[r²SCAN] iron dioxide (Ima2): cell volume per atom = 19 A^3/atom; vs experiment: FeO2 (P1): volume 14.21 Å³/atom (diffraction)
[r²SCAN] Mg₄SrGe (Cmcm): cell volume per atom = 25 A^3/atom
[r²SCAN] Hf6RuSb2 (P-62m): cell volume per atom = 21 A^3/atom
[r²SCAN] IrNaO₃ (Pmma), no spin: cell volume per atom = 12 A^3/atom
[r2SCAN+rVV10] KRbSe (Pnma): cell volume per atom = 35 A^3/atom
[r²SCAN] GaPtPd (Pnma): cell volume per atom = 15 A^3/atom
[r²SCAN] ZnTc₃Hf₃Ge₂ (P6̄2m): cell volume per atom = 16 A^3/atom
[r2SCAN+rVV10] β-zinc(II) oxalate: cell volume per atom = 10 A^3/atom